crystal & symmetry & system & experimental value & theory & remark & result \\
\hline
thorium zirconium nitride ThZr$_{5}$N$_{5}$ & C2/m & - & - & DFT-r2SCAN & - & formation energy per atom -1.66 eV atom⁻¹ \\
chalcopyrite AGSe & I$\bar{4}$2d & gap: HSE06, wavelength: 589, thickness: 500 & - & DFT-r2SCAN & - & computed Kane energy parameter of the lowest vertical band-to-band transition 2.69 eV \\
lead germanide PbGe$_{7}$ & P$\bar{4}$3m & - & - & r²SCAN+rVV10 & - & magnetic moment per atom 0.00 μB/atom \\
Sm-Mg-Al compound Sm$_{4}$Mg$_{3}$Al & R$\bar{3}$m & (11$\bar{2}$0) surface plane & - & DFT-r2SCAN & on (11−20), next to Al, Mg and Sm & DFT-r2SCAN energy of side-by-side H$_{2}$ dissociation products -1.53 eV \\
neodymium samarium sulfide NdSmS$_{3}$ & Pnma & - & - & DFT-HSE06 & 4f levels left out & computed lowest direct bandgap 1.51 eV; computed band gap including spin-orbit coupling 1.45 eV \\
ordered PbTe$_{0.5}$Se$_{0.5}$ & R$\bar{3}$m & - & PbTe0.5Se0.5 (alloy, Fm-3m): band gap 0.3 eV (300 K, optical gap) & DFT-HSE06 & - & computed VBM–CBM gap 0.94 eV \\
ScZr2N3 & P-3m1 & - & - & r²SCAN+rVV10 & - & magnetic moment per atom 0.00 μB/atom \\
bismuth scandium aluminum oxide Bi$_{17}$Sc$_{6}$AlO$_{36}$ & P1 & - & - & r²SCANh & with spin-orbit coupling & ΔE vs. competing phases 86 meV per atom \\
calcium cobalt arsenide CaCo$_{2}$As$_{2}$ & I4/mmm & - & ordered moment 0.37 μB (for Co, 10 K, saturation magnetisation) & revTPSS & the magnetic order is undecided & max. atomic moment 0.66 μB; magnetization 0.19 T; absolute spin polarisation at the Fermi level 20 %; energy of the lowest non-ferromagnetic order relative to the ferromagnetic state 4 meV per magnetic atom \\
scandium aluminum oxide Sc$_{3}$AlO & Pm$\bar{3}$m & (111) surface plane & - & r²SCAN+rVV10 & - & work function Φ 4.11 eV \\
Al8 Cu4 Dy1 & I4/mmm & (310) surface plane & - & DFT-r2SCAN & - & work function Φ 4.25 eV \\
In2TeS5 & P1 & interstitial Cu & - & the study of a defect (r²SCAN+rVV10, against HSE06's band edges) & - & defect formation energy for a midgap Fermi level, minimized over the allowed atomic chemical potentials 0.20 eV; interstitial formation energy at mid-gap (elemental reference) -0.61 eV \\
LaGaSe2 & Pm & - & - & DFT-r2SCAN & - & density ρ 6.09 g/cm^3; ΔE vs. competing phases 41 meV per atom; cohesive energy 4.56 eV atom⁻¹ \\
sodium tin selenide Na$_{2}$SnSe$_{3}$ & P2$_{1}$/c & - & - & DFT-r2SCAN & - & self-trapped hole level depth 0.73 eV; hole self-trapping energy 0.14 eV \\
In3AlO6 & R-3 & interstitial Cu & - & the study of a defect (r²SCAN, against HSE06's band edges) & - & defect formation energy for a midgap Fermi level, minimized over the allowed atomic chemical potentials 1.85 eV; Cu_i formation energy (E$_{F}$ at midgap, elemental Cu reference) 1.85 eV \\
lanthanum cobalt boride LaCo$_{4}$B & P6/mmm & - & - & DFT-r2SCAN & - & volume per atom 13.0 A^3/atom \\
CaCdO2 & P4/mmm & - & Cd0.5Ca0.5O (alloy, Fm-3m): optical gap 2.83 eV & DFT-HSE06 & - & computed VBM–CBM gap 1.83 eV \\
strontium zinc molybdenum oxide Sr$_{2}$ZnMoO$_{6}$ & P2$_{1}$/c & - & Sr2ZnMoO6 (I4/m): band gap 2.7 eV (powder, diffuse reflectance) & DFT-HSE06 & - & computed VBM–CBM gap 3.66 eV \\
Y11Al20WO48 & F222 & - & - & DFT-r2SCAN & - & bulk modulus B 190 GPa \\
huebnerite manganese(II) tungstate & - & - & - & r²SCAN+rVV10 & - & magnetic moment per atom 0.00 μB/atom \\
yttrium iridium oxide Y$_{5}$Ir$_{2}$O$_{12}$ & C2/m & - & - & r²SCAN+rVV10 & - & particle elongation (Gibbs–Wulff construction) 1.14; flatness of the Wulff polyhedron 1.18; area fraction of the dominant facet family in the Wulff shape 41 %; average surface energy of the equilibrium crystal shape 1.45 J m⁻²; formation energy E$_{f}$ of 5 nm NPs -2.765 eV atom⁻¹; equilibrium morphology sphericity 0.914 \\
Ag-Al compound Ag$_{4}$Al$_{3}$ & Immm & - & - & DFT-r2SCAN & - & modulus of elasticity in shear 38 GPa; elastic modulus (E) 102 GPa \\
rhodium zinc aluminum boride Rh$_{18}$Zn$_{10}$AlB$_{8}$ & P4/mbm & - & - & r²SCAN, quasi-harmonic to first order & - & α$_{V}$/3 at 300 K (r2SCAN) 9.7 ×10⁻⁶ K⁻¹; mean α$_{L}$ (r²SCAN, 300–1000 K) 10.6 ×10⁻⁶ K⁻¹; average Grüneisen parameter at 300 K (r2SCAN) 2.04; constant-volume thermal pressure coefficient at 300 K from the r2SCAN functional 6.14 MPa/K \\
niobium cobalt germanide Nb$_{6}$Co$_{16}$Ge$_{7}$ & Fm$\bar{3}$m & (100) surface plane & - & DFT-r2SCAN & - & surface energy per unit area 2.40 J m⁻² \\